DFT results

revTPSS gives KV2O4(IO3)3 [Ima2] a calculated band gap of 1.6 eV. BLYP gives hexagonal lanthanum(III) oxide [P-3m1] a volume of 17 Å³/atom. As measured, La2O3 (Ia-3) has a volume of 18.62 Å³/atom (diffraction).